Calculated properties

Calculations on a ZrTi2GeO8(100) slab (Cmm2, no. 35) (9.7-Å-thick slab) with HISS yield a calculated band gap of 3.72 eV. Calculations on the (010) surface of Ni3AgSn2Bi (Cm) (4.2 Å film) with HISS yield a calculated band gap of 0.00 eV. With GGA-PBEsol, we obtain for Sc2Ni6Si (C2/m, no. 12) a calculated band gap of 0.00 eV. Calculations on the (100) surface of Zr2AgAl2 (P4/mbm) (13.2 Å film) with r²SCAN yield a calculated band gap of 0.00 eV. Measurements on bulk Sb2SeTe2 (alloy, R-3m) find a band gap of 0.38 eV (4.2 K, infrared transmission). Calculations on a sheet of Sb2SeTe2 (P-1) (1 layer) with HSE06+D3 yield a calculated band gap of 1.01 eV. With HSE12, we obtain for the (100) surface of La2AuCu (Pmn21) (9.3 Å film) a calculated band gap of 0.00 eV. With r²SCAN+D4, we obtain for a nanosheet of BiSb3S2Te4 (Pm, no. 6) (number of layers: 2) a calculated band gap of 0.63 eV. When LaGe (Pnma) is measured, the band gap is 0 eV (a metal, no gap). Calculations on LaGe (lanthanum monogermanide) (Cmcm, no. 63) with HSE yield a calculated band gap of 0.00 eV. Experimentally, Si0.5Ge0.5 (alloy, amorphous) has an optical gap of 1.45 eV (film, hydrogenated a-Si,Ge:H, about 50 at.% Ge, glow discharge, Tauc plot). Calculations on SiGe (P21) with PBE0 yield a calculated band gap of 1.64 eV. Calculations on a Na2Fe2OSe2(100) slab (I4/mmm, no. 139) (6.0-Å-thick slab) with HSE12s yield a calculated band gap of 0.00 eV. With r²SCAN, we obtain for a CaPtZnAl2(100) slab (I4mm, no. 107) (12.4-Å-thick slab) a calculated band gap of 0.00 eV. Calculations on Ca6Sc2Cu5Au3 (I4mm, no. 107) with TM yield a calculated band gap of 0.00 eV. Calculations on a (100) film of CaAu2GaAl (about 8 Å thick, with Mg for the outermost Al) with HSE yield a calculated band gap of 0.00 eV. Calculations on BaPtIn2 (Cmcm, no. 63) with MVS yield a calculated band gap of 0.00 eV. Calculations on Pd2Ni (P-1, no. 2) with r²SCAN yield a calculated band gap of 0.00 eV. Calculations on FePt5 (P-62m, no. 189) with HSE yield a calculated band gap of 0.00 eV. With HISS+SOC, we obtain for a Bi2OSF2(110) slab (Pmc21, no. 26) (6.9-Å-thick slab) a calculated band gap of 3.09 eV. Calculations on the (110) surface of Ca4Mg (P-421c) (5.0 Å film) with HSE yield a calculated band gap of 0.00 eV. Calculations on a CaZn3Al(100) slab (I4mm, no. 107) (8.3-Å-thick slab) with r²SCAN yield a calculated band gap of 0.00 eV. With HSE, we obtain for an YScIn2N4(110) slab (P4mm, no. 99) (9.4-Å-thick slab) a calculated band gap of 1.64 eV. With LAK, we obtain for NbMoHf2O8 (C222, no. 21) a calculated band gap of 0.85 eV. Calculations on BaGa2B2O7 (R32, no. 155) with HSE yield a calculated band gap of 5.70 eV. Calculations on Hf2Pt2InSb (I-42d, no. 122) with GGA-PBEsol yield a calculated band gap of 0.89 eV. With HSE, we obtain for Sr2HfBiO6 (P21/c, no. 14) (remark: doubtful: a missing or small moment may come from starting with too little spin, or none) a calculated band gap of 0.00 eV. With HSE12s, we obtain for HfFe2Ni3 (Imm2, no. 44) (remark: doubtful: the cell isn't fully relaxed) a calculated band gap of 0.00 eV. Calculations on a (10-10)-oriented film of Ca2Ag (~7 Å thick, outermost Ca replaced by Sr) with optB86b-vdW yield a calculated band gap of 0.00 eV. With HSE, we obtain for MgSc3Pd2 (P4/mmm, no. 123) a calculated band gap of 0.00 eV. Calculations on NbV2B6 (R-3m, no. 166) with r²SCAN yield a calculated band gap of 0.00 eV. With GGA-PBEsol, we obtain for a LiAg3Cl4(100) slab (I-42m, no. 121) (11.6-Å-thick slab) a calculated band gap of 2.07 eV. With GGA-PBEsol, we obtain for InAl4N2P3 (R3m) a calculated band gap of 0.00 eV. Calculations on a Zr5Ag(101) slab (P4/mmm, no. 123) (9.2-Å-thick slab) with HSE yield a calculated band gap of 0.00 eV. With GGA-PBEsol, we obtain for CsLaPbF6 (P321, no. 150) a calculated band gap of 4.72 eV.